Simulation summary

crystal, symmetry, system, functional, remark, result, observed
KTlI2, R-3m, -, N12, -, enthalpy of formation -1.02 eV atom⁻¹, -
Ge2Sn2S3Se, R-3m, -, PET-OMAD-S (machine-learned potential), -, V/N 21.8 A^3/atom, -
RuRhCo2Al4, I4/mmm, ε_biax = -1.5% in the (001) plane, r2SCAN, -, computed bandgap energy 0.00 eV, -
SrPtP6, C2/m, -, vdW-DF, -, enthalpy of formation -0.50 eV atom⁻¹, -
Li3MgRe2Pd18, I4mm, -, N12, doubtful: it includes the strain energy of another functional's geometry, enthalpy of formation -0.11 eV atom⁻¹, -
Mg5Zn2Se3Te4, R3m, -, HSE06, -, V/N 29.1 A^3/atom, -
GeHfO3, Pm-3m, -, HSEsol, -, threshold energy for strong absorption (10 per micrometer) 3.303 eV; R(589 nm) 22.01 %; refractive index at a wavelength of 589 nm 2.768; Im(ñ) at 589 nm 0.000; refractive index at a wavelength of 193 nm 1.710; Im(ñ) at 193 nm 1.759, -
Pd2CoSn4, C2/m, ε_biax = +1.5% in the (001) plane, r2SCAN, -, unit-cell parameter a 13.37 angstrom; lattice constant b 3.735 angstrom; c lattice constant 6.432 angstrom; density 8.743 g/cm³; mean nearest-neighbour distance 2.606 angstrom; shortest Pd–neighbor distance in the first coordination shell 2.710 angstrom, -
NaCu2AsSe4, P-42m, -, PET-OMAD-S (machine-learned potential), -, wavenumber of the lowest-lying optical phonon at the Brillouin zone centre (negative if imaginary) -128.4 cm⁻¹, -
Fe3SnCd2, P4/mmm, on the lattice of Fe3GaCd2, r2SCAN, -, electronic density of states near the Fermi level (within about 0.2 eV) 0.526 states/eV per atom; spin polarisation of the electronic states near the Fermi level -44.59 %; highest spin magnetic moment among all atomic sites 2.943 μ_B; element-resolved orbital moment for the most magnetic element 0.048 μ_B, -
PbZn2O3, Immm, 10 GPa, DD-RSH-CAM+SOC, -, computed bandgap energy 2.95 eV, -
BaCuTeF, P4/nmm, in the BaCuSeF lattice, PBE0, -, computed minimum vertical band gap 2.417 eV, unstrained BaCuTeF (P4/nmm): band gap = 2.3 eV